Compound & Space group & Case & Functional & Result & experiment \\
\hline
ScCuSe2 (scandium copper selenide) & P-3m1 & - & MACE-MPA-0+D3(BJ) (machine-learned potential) & lowest optical phonon at the zone centre (negative if imaginary) 64.19 cm⁻¹ & - \\
intermetallic Cu2Co2PtNi & P4/mmm & +1% biaxial strain in the (001) plane, other dimensions held & r2SCAN & lowest optical phonon at the zone centre (negative if imaginary) 76.16 cm⁻¹ & - \\
TiMo3S4Te4 & P3m1 & - & r2SCAN+D3(BJ) & lowest optical phonon at the zone centre (negative if imaginary) 16.14 cm⁻¹ & - \\
RbTlSe (rubidium thallium selenide) & R3m & - & PBEsol & lowest optical phonon at the zone centre (negative if imaginary) 64.72 cm⁻¹; mean electronic relative permittivity 6.083; long-wavelength refractive index (mean over directions) 2.466 & - \\
Al2NP & R3m & - & N12 & lowest optical phonon at the zone centre (negative if imaginary) 155.8 cm⁻¹ & - \\
CoNiW2P4 (cobalt nickel tungsten phosphide) & P-3m1 & - & r2SCAN & lowest optical phonon at the zone centre (negative if imaginary) 97.68 cm⁻¹ & - \\
rubidium silver bismuth chloride (Rb2AgBiCl6) & Fm-3m & - & PBEsol & lowest optical phonon at the zone centre (negative if imaginary) -51.24 cm⁻¹ & - \\
Ba2Ag2SeTeF2 & P4mm & - & PET-MAD-S 1.6+D3(BJ) (machine-learned potential) & lowest optical phonon at the zone centre (negative if imaginary) 55.05 cm⁻¹ & - \\
tantalum diboride (TaB2) & P63/mmc & - & r2SCAN & lowest optical phonon at the zone centre (negative if imaginary) 93.16 cm⁻¹ & - \\
CuAsS2 & Pnma & - & PET-MAD-S 1.6 (machine-learned potential) & lowest optical phonon at the zone centre (negative if imaginary) 30.14 cm⁻¹; mean lattice thermal conductivity at 300 K 2.830 W/(m K); mean lattice thermal conductivity at 300 K with a single isotope of each element 2.837 W/(m K) & - \\
ordered In0.5Ga0.5Sb & P-4m2 & - & r2SCAN & lowest optical phonon at the zone centre (negative if imaginary) 38.44 cm⁻¹ & - \\
Hg2GeSiAs4 & I-4 & +2% uniaxial strain along [001], other dimensions held & PBEsol & lowest optical phonon at the zone centre (negative if imaginary) 26.84 cm⁻¹ & - \\
BaRh6Si4 (barium rhodium silicide) & P-6m2 & - & PBEsol & lowest optical phonon at the zone centre (negative if imaginary) 110.7 cm⁻¹; resistivity from phonons at 300 K (in the basal plane) 31.13 μΩ cm; resistivity from phonons at 300 K (along c) 26.62 μΩ cm; electron-phonon coupling constant λ 0.226; electrons' mean free path at 300 K 8.349 nm & - \\
In2SnI4 (indium tin iodide) & C2/m & - & PBEsol & lowest optical phonon at the zone centre (negative if imaginary) 29.68 cm⁻¹; mean electronic relative permittivity 6.957; long-wavelength refractive index (mean over directions) 2.638 & - \\
Cd2SnSiSb4 & I-42m & - & PBEsol & lowest optical phonon at the zone centre (negative if imaginary) 32.51 cm⁻¹ & - \\
intermetallic Cr2Ni & Fd-3m & - & PBEsol & lowest optical phonon at the zone centre (negative if imaginary) 145.2 cm⁻¹ & - \\
Na2YBiTe3Se & Pm & +2% biaxial strain in the (010) plane & r2SCAN & lowest optical phonon at the zone centre (negative if imaginary) 46.59 cm⁻¹; mean electronic relative permittivity 8.028; long-wavelength refractive index (mean over directions) 2.833 & - \\
Fe8B3C & P422 & - & SevenNet-l3i5 (machine-learned potential) & lowest optical phonon at the zone centre (negative if imaginary) -281.7 cm⁻¹ & - \\
Sn3PO4F3 & R3 & - & PBEsol & lowest optical phonon at the zone centre (negative if imaginary) 63.84 cm⁻¹; mean electronic relative permittivity 3.676; long-wavelength refractive index (mean over directions) 1.917; birefringence (extraordinary less ordinary index) 0.000 & size of the birefringence = 0.027 (at 546 nm, polarizing microscope with Berek compensator) \\
CaTlSbBr2Cl4 & C2 & -1.5% uniaxial strain along [001] & PBEsol & lowest optical phonon at the zone centre (negative if imaginary) 22.11 cm⁻¹; mean electronic relative permittivity 3.902; long-wavelength refractive index (mean over directions) 1.975 & - \\
Sc2AuCuGe2 & P3m1 & - & PBEsol & lowest optical phonon at the zone centre (negative if imaginary) 97.24 cm⁻¹ & - \\
intermetallic MgAg5 & F-43m & - & MACE-MPA-0 (machine-learned potential) & lowest optical phonon at the zone centre (negative if imaginary) -44.98 cm⁻¹ & - \\
BeGaAlTe4 (beryllium gallium aluminum telluride) & I-4 & - & PBEsol & lowest optical phonon at the zone centre (negative if imaginary) 66.02 cm⁻¹ & - \\
intermetallic Ag5Al & P4/mmm & at 6 GPa & EAM (force field) & lowest optical phonon at the zone centre (negative if imaginary) 62.54 cm⁻¹ & - \\
intermetallic BaScGa & P4/nmm & - & PBEsol & lowest optical phonon at the zone centre (negative if imaginary) 63.30 cm⁻¹ & - \\
scandium niobate (ScNbO4) & C2/m & - & r2SCAN & lowest optical phonon at the zone centre (negative if imaginary) 83.51 cm⁻¹ & - \\
Sc4La3GaO12 (scandium lanthanum gallium oxide) & P-1 & - & r2SCAN & lowest optical phonon at the zone centre (negative if imaginary) -79.33 cm⁻¹; mean electronic relative permittivity 4.301; long-wavelength refractive index (mean over directions) 2.074 & - \\
rock-salt indium arsenide & Fm-3m & -1.5% uniaxial strain along [110] & PET-MAD-S 1.6 (machine-learned potential) & lowest optical phonon at the zone centre (negative if imaginary) 105.3 cm⁻¹ & - \\
solid hydrogen peroxide (HO) & P41212 & - & rVV10 & lowest optical phonon at the zone centre (negative if imaginary) 99.62 cm⁻¹ & - \\
intermetallic NiAu3In2 & P-3m1 & - & LDA & lowest optical phonon at the zone centre (negative if imaginary) 22.76 cm⁻¹ & - \\
Pt6AuAs (platinum gold arsenide) & Fm-3m & - & r2SCAN & lowest optical phonon at the zone centre (negative if imaginary) -120.9 cm⁻¹ & - \\
intermetallic BaInGa3 & I-4m2 & - & r2SCAN & lowest optical phonon at the zone centre (negative if imaginary) 50.45 cm⁻¹ & - \\